DFT results

formula & symmetry & method & remark & enthalpy of formation [eV/atom] & expt. \\
\hline
Li₂SnGeSeS₃ & #8 & r2SCAN meta-GGA & - & -0.86 & - \\
HfTi2O6 & P-31m & RPA@r2SCAN & - & -3.35 & - \\
Hf₃TaS₆Te₂ & #12 & DFT-LDA & doubtful: it includes the strain energy of another functional's geometry & -1.31 & - \\
Cs₄Au₂SbP & #38 & rMS-RPBEl & - & -0.47 & - \\
MgAs₂ & #98 & r2SCAN meta-GGA & - & -0.43 & - \\
BaGaH5 & P21 & r2SCAN meta-GGA & - & -0.34 & - \\
SrBaSi & #131 & r2SCAN meta-GGA & - & -0.41 & - \\
Cs2Ga2As2O & C2/m & HSE06 hybrid DFT & - & -0.90 & - \\
Rb2Zn2OS2 & C2/m & DFT-LDA & doubtful: it includes the strain energy of another functional's geometry & -1.29 & - \\
Sc₄GaN₅ & #71 & rev-vdW-DF2 & doubtful: it includes the strain energy of another functional's geometry & -1.70 & - \\
Sn₅SeTe₄ & #166 & r2SCAN meta-GGA & - & -0.29 & - \\
SnZrBr₆ & #148 & PET-OMAD-S (machine-learned potential) & - & -1.27 & - \\
Rb₅AuO₂Te & #123 & r2SCAN meta-GGA & - & -1.19 & - \\
TiS & #187 & r2SCAN meta-GGA & - & -1.68 & TiS (P63/mmc): formation enthalpy = -269.8 kJ/mol (thermochemical tables of Kubaschewski et al.) \\
Sr₃CaS₄ & #221 & HSE06 hybrid DFT & - & -2.31 & - \\
AgCN & #183 & optB86b-vdW & doubtful: it relaxed to a cell whose proportions differ from the given one's by over 8% & 0.45 & AgCN (R3m): formation enthalpy = 146 kJ/mol (298 K, tabulated standard enthalpy) \\